DFT results

PET-OMAD-S (machine-learned potential) gives ScGa2AlN4 (Pm) an incompressibility of 172 GPa.
Experiment gives Cs2Se3 (Cmc21) a volume of 37.86 Å³/atom (diffraction). PBEsol gives Cs₂Se₃ (Cmc2₁) a V/N of 36.0 Å^3/atom.
HSE06@PBE gives a 2D sheet of GeSSe a theoretical smallest direct gap of 1.401 eV.
PET-OMat-S (machine-learned potential) gives TiW2MoSi8 (Cmmm) a V/N of 13.7 Å^3/atom.
PBEsol gives Ta2W2Mo (Fmm2) (-1.6% uniaxial strain along [001]) a longest Ta bond length in the first coordination shell of 3.273 Å and an average transverse strain of 0.539 %.
PBEsol predicts that ferroselite (FeSe₂) has a m_h* (harmonic average over directions) of 0.644 m₀.
PBE predicts that Ta3VSe10 (Amm2) (at 0.5 GPa) has a theoretical smallest direct gap of 0.277 eV.
MACE-MPA-0+D3(BJ) (machine-learned potential) predicts that ordered Mg₀.₂₅Zn₀.₇₅O (P3m1) (-1.5% biaxial strain in the (10-10) plane) has an elastic strain energy of 2.953 meV atom⁻¹ and an average in-plane stress (tensile positive) of -2.581 GPa.
B3LYP predicts that Ag2HOI (Pnma) has a theoretical smallest direct gap of 3.119 eV.
PBEsol predicts that PbSc₂Te₄ (I4̄m2) (at 3 GPa) (remark: doubtful: the gap is so narrow that the bands may be inverted) has an average electron effective mass of 0.37 m₀.
In experiments on unstrained KCd4P3 (R-3m), the volume is 24.20 Å³/atom (200 K, diffraction). PBEsol+D3(BJ) predicts that KCd₄P₃ (R3̄m) (-1.5% biaxial strain in the (0001) plane) has a V/N of 22.2 Å^3/atom.
PET-OMat-S (machine-learned potential) predicts that Cu₂HgSiSe₄ (I4̄) has a formation energy of -0.26 eV per atom.
PBEsol predicts that Ta5VC6 (C2/m) has a density of 13.34 g/cc, a mean NN distance of 2.182 Å, an a-axis lattice constant of 5.390 Å, a b-axis length of 9.347 Å, a cell parameter along the c axis of 5.387 Å and a β angle of the conventional unit cell of 109.5 °.
r2SCAN predicts that BaPbSn₂O₆ (P4/mmm) (+1.6% uniaxial strain along [110]) has an elastic strain energy of 2.489 meV atom⁻¹ and a uniaxial tensile stress (negative in compression) of 3.799 GPa.
In the lab, InTe (P63/mmc) shows a band gap of 2.1 eV (film, 1 layer, scanning tunnelling spectroscopy). GW (G₀W₀@PBE) predicts that InTe (P6₃/mmc) (remark: doubtful: the step to a band edge, which was taken from another method's bands, may not hold here) has a theoretical smallest direct gap of 0.850 eV.
HSE06@PBE gives ordered Sn₀.₂₅Ge₀.₇₅Se (Pm) a theoretical smallest direct gap of 1.325 eV.
Experiment gives ZrTe (P-6m2) a volume of 23.63 Å³/atom (diffraction). PBEsol gives ZrTe (F4̄3m) a V/N of 33.0 Å^3/atom.
PBE gives WNi₂Al (Fm3̄m) a V/N of 12.9 Å^3/atom.
r2SCAN predicts that Y₃Sc₂AlN₆ (Cm) has a V/N of 12.7 Å^3/atom.
Stillinger-Weber (force field) predicts that CdZnSSe (P3m1) (+1% biaxial strain in the (0001) plane, other dimensions held) has an elastic strain energy of 2.386 meV atom⁻¹ and an average in-plane stress (tensile positive) of 1.591 GPa.
PBE+D3 predicts that ordered In₀.₈Al₀.₂As (I4̄m2) (-1.6% uniaxial strain along [100]) has an elastic strain energy of 1.676 meV atom⁻¹ and a uniaxial tensile stress (negative in compression) of -1.227 GPa.
rev-vdW-DF2 predicts that HgPbSSe (P3m1) has a V/N of 32.8 Å^3/atom.
HSE06 predicts that a 2D sheet of CrOBr (on the lattice of CrOCl) has an electron affinity of 3.84 eV.
PBE+D3(BJ) gives PdSO (R3m) (remark: doubtful) a cell parameter along the c axis of 15.37 Å.